Task: estimate the optB86b-vdW result for Ni6SiGa [P4/mmm, #123].
Answer: average volume per atom 10.9 Å³ per atom

Task: estimate the Hartree-Fock+SOC result for TaP [I41md, #109] (biaxial ε∥ = -1.6%, (001) plane).
Answer: average volume per atom 16.0 Å³ per atom

Q: What does r²SCAN give for Mo3WC4 [Cm]?
A: The density of states within about 0.4 eV of the Fermi energy is 0.464 states/eV per atom, the modulus of rigidity (Hill average) is 82.79 GPa, the aggregate Young's modulus Y (VRH) is 216.5 GPa, the maximum phonon frequency at Γ (simulation cell) is 650.5 cm^-1, the mixing energy relative to WC and MoC in the Cmcm structure is -4.487 meV per atom and the polycrystalline Poisson's ratio ν (Hill average) is 0.308.

Q: What does r²SCAN give for wurtzite InN (+3% strain applied along the [1-100] axis)?
A: The energy relative to the unstrained structure is 6.765 meV per atom and the applied uniaxial stress (σ > 0 for tension) is 4.833 GPa.

Task: estimate the GAM result for SrZrPt2Zn2 [P-3m1, #164].
Answer: density of states within about 0.2 eV of the Fermi energy 0.845 states/eV per atom

Task: estimate the r²SCAN result for YAl2 [P6/mmm, #191] (biaxial ε∥ = -1%, (0001) plane).
Answer: strain perpendicular to the (0001) plane 1.062 %

Q: What does PET-MAD-S 1.6 (machine-learned potential) give for RbCdBiF6 [P312] (remark: without LO-TO splitting)?
A: The ω_max(Γ) is 419 cm^-1.

Q: What does PBEsol give for Ni6Ga4MgAl [I4/mmm, #139]?
A: The average volume per atom is 12.1 Å³ per atom.

Task: estimate the r²SCAN result for Ga2S2Te [I41md].
Answer: E_f -0.71 eV atom⁻¹

Task: estimate the HSE03 result for In6Al2O [Fm-3m] (on the lattice of Sc6Al2O) (remark: doubtful).
Answer: density of states within about 0.2 eV of the Fermi energy 0.359 states/eV per atom

Q: What does PBEsol give for CdS [R3m] (remark: doubtful)?
A: The mean high-frequency relative permittivity is 6.310 and the n∞ (orientational average) is 2.512.
Experimentally, CdS (hexagonal, 6mm, P63mc) has a refractive index of 2.48 (at 630 nm, uniaxial). Experimentally, CdS (hexagonal, P63mc) has an electronic permittivity of 5.3 (298 K).

Q: What does AK13 give for Rb2AuAs [Cmcm]?
A: The hole effective mass (harmonic mean over directions) is 2.425 m₀.

Q: What does r²SCAN give for Zr3Pb [P63/mmc, #194]?
A: The lowest optical phonon frequency at Γ (imaginary shown as negative) is 40.14 cm^-1.

Q: What does r²SCAN give for InAlTe3 [Cc, #9]?
A: The average volume per atom is 35.0 Å³ per atom.

Q: What does r²SCAN give for NaCuInGaTe4 [I-4, #82] (lattice fixed to that of AgCuInGaTe4) (remark: without LO-TO splitting)?
A: The ω_max(Γ) is 223 cm^-1.

Task: estimate the PBEsol+DMFT result for B2 NiMn (+3% strain applied along the [001] axis).
Answer: maximum long-time d-shell magnetic moment in the paramagnetic phase 3.632 Bohr magnetons and max. d-shell μ_inst 3.765 Bohr magnetons

Q: What does PBEsol give for TiV2C [Cmcm, #63] (remark: without LO-TO splitting)?
A: The ω_max(Γ) is 552 cm^-1.

Task: estimate the LAK result for CdSb2 [I4122, #98].
Answer: calculated band gap 0.32 eV

Q: What does r²SCAN give for CdZn2Te3 [P3m1, #156] (under 1.5 GPa)?
A: The average volume per atom is 29.8 Å³ per atom.

Q: What does GW (G₀W₀@r²SCAN) give for wurtzite ZnTe (biaxial ε∥ = +2.4%, (0001) plane)?
A: The calculated band gap is 2.25 eV.
When ZnTe (P63mc) is measured, the band gap is 2.3 eV (nanostructure, micro-photoluminescence of single nanowires at room temperature).

Q: What does PBEsol give for SrHfSi2O7 [Cmcm, #63]?
A: The modulus of rigidity (Hill average) is 39.52 GPa, the aggregate Young's modulus Y (VRH) is 104.1 GPa, the polycrystalline Poisson's ratio ν (Hill average) is 0.317, the longitudinal acoustic velocity (polycrystalline average) is 5.386 km/s and the isotropic aggregate VS is 2.788 km/s.

Task: estimate the r²SCAN result for YZr2N3 [I4/mmm] (+1% biaxial strain in the (001) plane, other dimensions held) (remark: without LO-TO splitting).
Answer: ω_max(Γ) 497 cm^-1

Task: estimate the r²SCAN result for BaSrCaFeSe6 [F-43m, #216].
Answer: net spin moment 0.35 Bohr magnetons per atom

Task: estimate the GFN1-xTB (tight binding) result for Ge3Sn6C [R3m].
Answer: average volume per atom 25.9 Å³ per atom

Task: estimate the PBEsol+D3(BJ) result for Mg3ZnS2Se2 [C2] (remark: doubtful: it includes the strain energy of another functional's geometry).
Answer: E_f -1.17 eV atom⁻¹

Task: estimate the RPA@r²SCAN result for rocksalt SrO [Fm-3m, #225].
Answer: E_f -3.03 eV atom⁻¹
Experiment gives it a formation enthalpy of -592 kJ/mol (NaCl type, 298 K).

Task: estimate the r²SCAN+D3(BJ) result for Hf3S5Se [R3, #146].
Answer: lowest optical phonon frequency at Γ (imaginary shown as negative) 57.55 cm^-1

Q: What does r²SCAN give for Ti3MoAl2C2 [P3m1]?
A: The average volume per atom is 13.6 Å³ per atom.

Q: What does PBEsol give for Sc3SiTe2 [Immm]?
A: The lowest optical phonon frequency at Γ (imaginary shown as negative) is 68.18 cm^-1.

Task: estimate the PBEsol result for hexagonal Gd2O3.
Answer: a 3.702 angstrom, c lattice constant 5.835 angstrom, density ρ 8.691 g/cc, average nearest-neighbor distance 2.297 angstrom, distance from oxygen to the closest atom in its first coordination shell 2.227 angstrom and longest center-to-vertex distance in the O coordination polyhedron 2.580 angstrom
As measured, Gd2O3 (Ia-3) has a density of 7630 kg/m³.

Q: What does PET-OMat-S+D3(BJ) (machine-learned potential) give for Y2AlN3 [Immm, #71]?
A: The maximum phonon frequency at Γ (simulation cell) is 626.8 cm^-1.

Q: What does r²SCAN give for ordered ZnSnSe0.5Te1.5 [R3m, #160]?
A: The lowest optical phonon frequency at Γ (imaginary shown as negative) is -36.65 cm^-1.